According to PBE+D3(BJ), ZrSe3 (P21/m) has a lattice constant a of 5.346 Å, a lattice parameter b of 3.721 Å, a unit cell dimension c of 9.325 Å, a calculated density of 5.925 g/cc, a mean nearest-neighbour distance of 2.559 Å and a lattice parameter β (conventional cell) of 97.41 deg. When ZrSe3 (P21/m) is measured, a = 5.415, b = 3.753 Å (monoclinic quasi-1D ZrSe3, 300 K, powder XRD, on the paper's own axes).
At the r²SCAN level, Sc2InAlN4 (I-4m2, tetragonal) shows a lattice constant a of 4.499 Å and a unit cell dimension c of 8.776 Å.
At the PBEsol level, a S-on-N substitution (site 2 of 2) in beta-Si3N4 (1 in every 16 substituted) shows a lattice constant a of 7.754 Å, a unit cell dimension c of 2.946 Å, a mean dopant–neighbour distance over the 3 closest atoms of 2.152 Å and a relative change in volume per atom of 4.569 %.
At the PBEsol level, a Co-on-Cu substitution in Ni3Cu3Sn2 (P-6m2, hexagonal) (16.7% Co-doped) shows a lattice constant a of 5.304 Å, a unit cell dimension c of 4.233 Å, a mean dopant–neighbour distance over the 12 closest atoms of 2.624 Å and a relative change in volume per atom of -1.164 %.
According to r²SCAN, monoclinic Li2MnO3 has a lattice constant a of 4.908 Å, a lattice parameter b of 8.486 Å and a unit cell dimension c of 4.997 Å. When Li2MnO3 (C2/m) is measured, a = 4.937, b = 8.532, c = 5.03 Å (diffraction, on the paper's own axes).
At the r²SCAN level, an Au-on-Cu substitution in SrCu2As2 (I4/mmm, tetragonal) (1 in every 10 substituted) shows a lattice constant a of 4.217 Å, a unit cell dimension c of 10.87 Å, a mean dopant–neighbour distance over the 4 closest atoms of 2.628 Å and a relative change in volume per atom of 1.792 %.
According to PBE, Na2HgO2 (I4/mmm, tetragonal) has a lattice constant a of 3.467 Å, a unit cell dimension c of 13.48 Å, a calculated density of 5.710 g/cc, a mean nearest-neighbour distance of 2.144 Å and a minimum interatomic distance of 2.003 Å. Experiment gives it a = 3.42, c = 13.32 Å (diffraction).
According to r²SCAN, hexagonal CdSe has a lattice constant a of 4.340 Å, a unit cell dimension c of 7.078 Å, a calculated density of 5.505 g/cc, a mean nearest-neighbour distance of 2.655 Å and a minimum interatomic distance of 2.655 Å. Experiment gives it a = 4.3, c = 7.007 Å (wurtzite) and a density of 5.74 g/cm³ (300 K).